{"compound": "vanadium molybdenum cobalt silicide VMoCo₂Si₂", "space_group": "P4̄m2", "system": "pressure: 6 GPa", "method": "PBEsol", "remark": "doubtful", "DOS within ~0.2 eV of E_F [states/eV per atom]": 0.930}
{"compound": "orthorhombic GeS", "space_group": "Pnma", "system": "+2% uniaxial strain along [010], other dimensions held", "method": "GW (G₀W₀@PBE)", "theoretical band-gap energy [eV]": 1.61, "measured": "unstrained GeS (Pnma): band gap = 1.8 eV (300 K)"}
{"compound": "ScGa3O6", "space_group": "Cm", "system": "+2% biaxial strain in the (001) plane", "method": "PBEsol", "maximum distance from O to its first-shell neighbors [Å]": 2.179, "perpendicular strain ε_⊥ along the (001) normal [%]": -1.200}
{"compound": "calcium aluminum silicide CaAl₂Si₂", "space_group": "P3̄m1", "method": "SCAN", "DOS within ~0.2 eV of E_F [states/eV per atom]": 0.094}
{"compound": "orthorhombic tridymite (SiO2)", "space_group": "C2221", "system": "+0.8% uniaxial strain along [100]", "method": "HSE06", "theoretical band-gap energy [eV]": 7.30, "measured": "unstrained SiO2 (phase not stated): band gap = 9.0 eV (300 K)"}
{"compound": "WMo2", "space_group": "P-3m1", "method": "PBE", "atomic volume [Å3/atom]": 15.9}
{"compound": "InBSb₂", "space_group": "P3m1", "system": "(112̄0)-plane biaxial strain: -1.6%", "method": "PBEsol", "theoretical band-gap energy [eV]": 0.00}
{"compound": "intermetallic Ga₂CuIn", "space_group": "P4/mmm", "method": "LDA", "atomic volume [Å3/atom]": 16.7}
{"compound": "Ge5Si", "space_group": "P3m1", "system": "at 1.5 GPa", "method": "PET-OMat-S (machine-learned potential)", "atomic volume [Å3/atom]": 22.7}
{"compound": "intermetallic TaMo", "space_group": "Cmmm", "system": "(001)-plane biaxial strain: +1.6%, cell clamped out of plane", "method": "PBEsol", "DOS within ~0.2 eV of E_F [states/eV per atom]": 0.716, "Fermi-surface average of v_F [10⁵ m/s]": 6.604, "strain energy per atom [meV per atom]": 13.29, "average in-plane stress (tensile positive) [GPa]": 7.660}
{"compound": "tungsten nitride WN₂", "space_group": "Fd3̄m", "system": "+4.5% uniaxial strain parallel to [001]", "method": "PBE", "remark": "without LO-TO splitting", "maximum zone-center phonon frequency (no LO-TO splitting) [cm-1]": 1196}
{"compound": "Nb2Ti6Si7Ge", "space_group": "Pmmm", "method": "LDA", "remark": "doubtful: it includes the strain energy of another functional's geometry", "formation enthalpy [eV/atom]": -0.54}
{"compound": "manganese arsenide MnAs", "space_group": "Pnma", "system": "(001)-plane biaxial strain: -1.5%", "method": "PBEsol", "DOS within ~0.2 eV of E_F [states/eV per atom]": 0.524, "DOS spin polarization near E_F [%]": -46.53, "largest local magnetic moment (spin contribution) [μB]": 1.612, "strain energy per atom [meV per atom]": 5.007, "average in-plane stress (tensile positive) [GPa]": -4.148, "measured": "unstrained MnAs (NiAs type, P63/mmc): ordered moment = 3.4 μB (for Mn)"}
{"compound": "platinum sulfide PtS₂", "space_group": "P3̄m1", "system": "(0001)-plane biaxial strain: -1%", "method": "LDA", "remark": "doubtful: the gap is so narrow that the bands may be crossed or inverted", "theoretical smallest valence-to-conduction band gap at the same k-point [eV]": 0.573}
{"compound": "dysprosium rhodium cobalt silicide Dy₄Rh₆CoSi₆", "space_group": "Im3̄m", "method": "PBE", "lattice parameter along the a axis [Å]": 8.275}
{"compound": "graphite (C)", "space_group": "P6₃/mmc", "system": "(0001)-plane biaxial strain: +1%", "method": "rev-vdW-DF2", "atomic volume [Å3/atom]": 8.9, "measured": "unstrained C (P63/mmc): volume = 8.82 Å³/atom (diffraction)"}
{"compound": "TiWSe5", "space_group": "I4mm", "system": "on the lattice of HfWSe5", "method": "PBE", "DOS within ~0.2 eV of E_F [states/eV per atom]": 0.685}
{"compound": "beta-CuCl", "system": "+1.6% axial strain along [11̄00] at fixed cross-section", "method": "GFN1-xTB (tight binding)", "theoretical smallest valence-to-conduction band gap at the same k-point [eV]": 1.777, "measured": "unstrained CuCl (F-43m): band gap = 3.3 eV (at the zone centre)"}
{"compound": "BiTeI", "system": "nanosheet, -0.75% in-plane biaxial strain", "method": "LDA", "remark": "doubtful", "CBM depth below vacuum [eV]": 3.96}
{"compound": "InAlO3", "space_group": "P63/mmc", "system": "+0.5% uniaxial strain along [0001]", "method": "PBEsol", "remark": "without LO-TO splitting", "maximum zone-center phonon frequency (no LO-TO splitting) [cm-1]": 751}
{"compound": "Na₅CoSO₂", "space_group": "P4/mmm", "system": "(001)-plane biaxial strain: -1.5%", "method": "revTPSS", "net magnetic moment μ [μ_B/atom]": 0.22}
{"compound": "ScLaSi₂O₇", "space_group": "C2", "method": "PBE0", "theoretical band-gap energy [eV]": 7.43}
{"compound": "AlMo3", "space_group": "R-3m", "method": "PBEsol", "DOS within ~0.2 eV of E_F [states/eV per atom]": 0.833, "Fermi-surface average of v_F [10⁵ m/s]": 4.230}
{"compound": "NaHF2", "space_group": "R-3m", "method": "PBEsol", "remark": "doubtful", "lattice parameter along the a axis [Å]": 3.464, "measured": "a = 3.468, c = 13.76 Å (CsCl2I type, 298 K)"}
{"compound": "CsSnIBr₂ perovskite", "space_group": "P4/mmm", "system": "+2% axial strain along [110] at fixed cross-section", "method": "PBEsol", "remark": "doubtful: the gap is so narrow that the bands may be inverted", "directional harmonic mean hole mass ⟨1/m_h*⟩⁻¹ [m_0]": 0.030}
{"compound": "YGaAl2N4", "space_group": "P-42m", "method": "SevenNet-0+D3(BJ) (machine-learned potential)", "atomic volume [Å3/atom]": 12.6}
{"compound": "thallium aluminum fluoride TlAlF₄", "space_group": "P4/mmm", "method": "PBEsol", "formation enthalpy [eV/atom]": -2.99}
{"compound": "MgZrTiO5", "space_group": "Amm2", "method": "CHGNet 0.3.0 (machine-learned potential)", "atomic volume [Å3/atom]": 12.8}
{"compound": "magnesium cadmium copper oxide MgCdCuO₃", "space_group": "P3m1", "method": "MACE-MPA-0 (machine-learned potential)", "min. optical phonon freq. at Γ (imag. as negative) [cm-1]": 28.22}
{"compound": "ordered Mg₀.₅Cd₀.₅Te", "space_group": "P3m1", "system": "[11̄00]–[0001] shear strain: +1.5%", "method": "PBE", "theoretical smallest valence-to-conduction band gap at the same k-point [eV]": 1.237}
{"compound": "ordered Cd₀.₃₇₅Zn₀.₆₂₅S", "space_group": "P3m1", "method": "Stillinger-Weber (force field)", "remark": "without LO-TO splitting", "maximum zone-center phonon frequency (no LO-TO splitting) [cm-1]": 456}
{"compound": "lead tin niobium oxide Pb₂SnNbO₆", "space_group": "P4/mmm", "method": "PBE", "formation enthalpy [eV/atom]": -1.63}